Simulation summary

At the MACE-MPA-0 (machine-learned potential) level, ScZrCu2 (P4mm, No. 99) shows a formation energy of -0.15 eV per atom.

According to PBEsol, ordered GeS0.4Te0.6 (Cm, No. 8) has a K0 of 44 GPa.

According to r²SCAN, 4H-silicon carbide (remark: without LO-TO splitting) has an ω_max(Γ) of 928 cm⁻¹. Measurements on SiC (3C (zinc blende), F-43m) find a highest zone-centre phonon of 797.5 cm⁻¹ (292 K, FTIR reflectance).

According to SevenNet-l3i5 (machine-learned potential), Ti6NbV2Zn3 (Cmmm, No. 65) has a GH of 29.04 GPa, a Young's modulus E in the Hill approximation of 80.85 GPa, a largest normal-mode wavenumber at the simulation cell's Brillouin-zone center of 224.8 cm⁻¹, a ΔH_mix relative to Ti2VZn (P4/mmm) and Ti2NbZn (P4/mmm) of 21.99 meV per atom, a νH of 0.392 and a longitudinal sound velocity vl (polycrystalline) of 5.252 km/s.

At the SevenNet-0 (machine-learned potential) level, Hf3ZrPd6Ag2 (I4mm, No. 107) shows a K0 of 148 GPa.

At the HSE06 level, CuAsS (P-3m1, No. 164) shows a formation energy of -0.16 eV per atom. In the lab, CuAsS (Pnma) shows a formation enthalpy of -64.11 kJ/mol (298 K, EMF with Cu+ solid electrolyte).

At the r²SCAN level, Cu4Zn2Ge2Se5S3 (P1, No. 1) shows an electron effective mass of 0.11 m_0.

At the r²SCAN level, W3Ta (Pmm2) shows an intrinsic resistivity at 300 K of 42.6 uOhm cm.

At the r2SCAN+D3(BJ)-ATM level, HfTiSi2S8 (I-4m2, No. 119) (uniaxial strain ∥ [100]: -2.25%) shows a cell volume per atom of 19.6 Å³ per atom.

According to PET-OMat-S (machine-learned potential), AgIn5S4Se4 (P-42m, No. 111) (remark: without LO-TO splitting) has an ω_max(Γ) of 301 cm⁻¹.

At the PET-OMat-S (machine-learned potential) level, Li2CdI4 (I-42m, No. 121) shows a GH of 4.41 GPa, a Young's modulus E in the Hill approximation of 11.24 GPa, an elastic tensor component C11 of 11.26 GPa, an elastic tensor component C12 of 5.32 GPa, an elastic tensor component C13 of 7.31 GPa and an elastic tensor component C33 of 13.52 GPa.

At the r2SCAN+D3(BJ)-ATM level, Bi2VSbO8 (I-4, No. 82) (P = 20 GPa) shows a calculated E_gap of 2.15 eV.

According to PET-OMat-S (machine-learned potential), ZrTa5C6 (P-3m1, No. 164) has a K0 of 292 GPa.

At the PBEsol level, CaAu2GeS2Se2 (C2, No. 5) shows a direction-averaged hole mass mh (harmonic mean) of 0.568 m_0.

According to LDA, Sc6Cu4AlIn (I4/mmm, No. 139) has a calculated E_gap of 0.00 eV.

At the r²SCAN level, ordered Ba0.2Sr0.8O (C2/m, No. 12) shows a mean electronic dielectric constant ε∞ of 3.610 and a directionally averaged long-wavelength refractive index of 1.900.

According to HSE06+D3, bromine (I4/m, No. 87) (remark: without LO-TO splitting) has an ω_max(Γ) of 281 cm⁻¹. As measured, Br (Cmce) has a highest zone-centre phonon of 302 cm⁻¹ (Raman spectroscopy).

At the PET-OMAD-S (machine-learned potential) level, RbKNaAs (P63mc) (remark: without LO-TO splitting) shows an ω_max(Γ) of 155 cm⁻¹.

At the rVV10 level, cadmium metastannate (C2/m, No. 12) (remark: doubtful) shows a direction-averaged hole mass mh (harmonic mean) of 2.806 m_0.

According to HSE06, ordered YHg0.75Zn0.25 (P4/mmm, No. 123) (P = 8 GPa) (remark: without LO-TO splitting) has an ω_max(Γ) of 182 cm⁻¹.

At the HSE06 level, LaPdAgGa2 (I-4m2, No. 119) (remark: doubtful: it relaxed to a cell whose proportions differ from the given one's by over 8%; without LO-TO splitting) shows an ω_max(Γ) of 215 cm⁻¹.

According to WC, CsCl-type cobalt monosilicide (ε_biax = -0.75% in the (001) plane) has a mean density of states in a window of roughly ±0.2 eV centred on EF of 0.869 states/eV per atom, a mean Fermi velocity ⟨vF⟩ of 2.628 10⁵ m/s, an electron spin polarization in an energy window around EF of -53.26 % and a largest on-site spin moment of 0.501 Bohr magnetons.

According to r²SCAN, VPt5 (Cmmm, No. 65) (lattice parameters set to TiPt5 values) (remark: without LO-TO splitting) has an ω_max(Γ) of 213 cm⁻¹.

According to HSE06, CaMg2Cu2 (I4/mmm, No. 139) has a formation energy of -0.08 eV per atom.

At the r²SCAN level, Hf3ZrCN3 (Pmmm, No. 47) shows a formation energy of -1.83 eV per atom.

According to HSE12s, FeMn3B2 (Fmm2, No. 42) (ε_biax = +1% in the (001) plane) has a cell volume per atom of 8.5 Å³ per atom.

According to r²SCAN, W2AlC (P63/mmc) (-0.75% biaxial strain in the (10-10) plane) has a unit cell dimension c of 13.57 Å, a ρ_calc of 12.93 g/cc, an average distance from each atom to its closest neighbor of 2.277 Å, a shortest center-to-vertex distance in the Al coordination polyhedron of 2.758 Å, a maximum distance from Al to its first-shell neighbors of 2.992 Å and an out-of-plane strain normal to (10-10) of 0.694 %.

At the HSE06+BSE level, SnZrF6 (Fm-3m) shows a binding energy Eb of the lowest-energy direct exciton of 0.998 eV, a first bright exciton energy EX of 4.673 eV and a 589 nm refractive index with excitonic contributions included of 1.685.

According to PET-OMat-S (machine-learned potential), CaMgNb2B8 (Immm, No. 71) (remark: without LO-TO splitting) has an ω_max(Γ) of 815 cm⁻¹.

At the LDA level, HfTaSnSe6 (P3m1, No. 156) shows a calculated E_gap of 0.00 eV.

According to r²SCAN, Y2Ag5PtP2 (Fmm2, No. 42) has a cell volume per atom of 19.4 Å³ per atom.

According to HISS+SOC, lithium orthoniobate (I4/mmm, No. 139) (P = 3 GPa) has a calculated lowest direct bandgap of 3.457 eV.